First-principles data

r2SCAN+rVV10 predicts that 1T-MnSe2 in P-3m1 has a volume of 21 Å³ per atom. In the lab, MnSe2 (Pa-3) shows a volume of 22.02 Å³/atom (diffraction). r²SCAN gives PtNiGe in P4/nmm a density of states within about 0.4 eV of the Fermi level of 0.214 states/eV per atom. LDA gives Ti2CrWMn2 in P4mm (1/1 superlattice) a density of states within about 0.4 eV of the Fermi level of 0.632 states/eV per atom. r²SCAN gives MgMnMo2O8 in P2 (1/1 superlattice) a density of 5.004 g/cm³, a mean distance to the nearest neighbour of 1.867 Å, a lattice constant a of 4.714 Å, a lattice constant b of 5.710 Å, a lattice constant c of 4.921 Å and a β of the conventional cell of 90.25 °. HSE06 predicts that HfFeIr2Co2AlGa in Pm (2/2 superlattice) has a volume of 14 Å³ per atom. PBEsol gives ScSF in P4/nmm an energy of formation of -2.8 eV per atom. r2SCAN+rVV10 gives ordered Ta0.25Nb0.75Co in I4mm a density of states within about 0.4 eV of the Fermi level of 1.137 states/eV per atom. r²SCAN gives FeCo3Ga2 in Cmmm a net moment of 1.0 μB per atom. r²SCAN predicts that Rb4ZnCdPbSn in Cm has a volume of 41 Å³ per atom. PBEsol+DMFT predicts that Ti2GaZn3 in R-3m has a largest lasting moment of a d shell in the paramagnet of 0.513 μB, a largest instantaneous moment of a d shell of 1.773 μB and a mass enhancement of the quasiparticles of 1.433. PET-OMat-S (machine-learned potential) gives TiNbAl2 in P4/mmm (1 + 1 superlattice) a shear modulus (Hill average) of 57.37 GPa, a Young's modulus (Hill average) of 149.2 GPa, an elastic constant C11 of 246.1 GPa, an elastic constant C12 of 46.42 GPa, an elastic constant C13 of 94.00 GPa and an elastic constant C33 of 162.5 GPa. r²SCAN gives NbCoGe in Pnma an energy of formation of -0.4 eV per atom. r²SCAN gives FeNiZn4Cd2 in P4/mmm (remark: doubtful: it includes the strain energy of another functional's geometry) an energy of formation of 0.1 eV per atom. PBEsol+DMFT predicts that MgNbCo2 in Fm-3m has a largest lasting moment of a d shell in the paramagnet of 0.391 μB, a largest instantaneous moment of a d shell of 1.754 μB and a mass enhancement of the quasiparticles of 1.700. PBEsol gives Ir4Rh in I4/m a volume of 14 Å³ per atom. optPBE-vdW gives beta-MoGe2 in I4/mmm a density of states within about 0.4 eV of the Fermi level of 0.287 states/eV per atom. MACE-MPA-0 (machine-learned potential) gives CoIrAl2 in P4/mmm (3/3 superlattice) a volume of 13 Å³ per atom. r2SCAN-L predicts that A15 Mo3Ge has a calculated band gap of 0.0 eV. In experiments on it, the band gap is 0 eV (a metal, no gap). EAM (force field) predicts that TiMoCu in P4/nmm has an elastic constant C44 of 82.55 GPa, a Poisson's ratio (Hill average) of 0.294, a longitudinal speed of sound in a polycrystal of 5.513 km/s, a transverse speed of sound in a polycrystal of 2.976 km/s and an elastic Debye temperature of 399.5 K. r²SCAN gives WFeCo4 in F-43m a net moment of 1.3 μB per atom. r2SCAN+SOC predicts that A15 V3Si has a volume of 13 Å³ per atom. In the lab, V3Si (Pm-3n) shows a volume of 13.15 Å³/atom (diffraction). MACE-MPA-0 (machine-learned potential) predicts that Mg2SiGeO6 in C2/m (1/1 superlattice) has an energy of formation of -2.4 eV per atom. vdW-DF2 gives FeCo2Ir2ZnGa2 in P4mm (1/1 superlattice) a density of states within about 0.4 eV of the Fermi level of 0.453 states/eV per atom, a spin polarisation near the Fermi level of -6.51 % and a largest spin moment on one atom of 2.706 μB. PET-OMat-S (machine-learned potential) gives MgPt2Si2 in Cmcm an energy of formation of -0.7 eV per atom.